First-principles data

r2SCAN gives tetragonal PdAuIn$_{4}$ (P4/mmm, no. 123) a density of states within about 0.4 eV of the Fermi energy of 0.353 states/eV per atom. In experiments on Be3N2 (Ia-3), the band gap is 3.8 eV (film, ellipsometry). N12-SX gives the (10-10) surface of Be3N2 (P63/mmc) (9.8 Å film) a calculated band gap E$_{g}$ of 3.98 eV. r2SCAN gives monoclinic Nb$_{2}$TiVS$_{6}$O$_{2}$ (C2/m, no. 12) a ΔH$_{f}$ of -1.51 eV atom⁻¹. r2SCAN gives Mg substituting for V in Na3VF6 (P21/c) (1 in 4) an energy of substitution of -0.49 eV.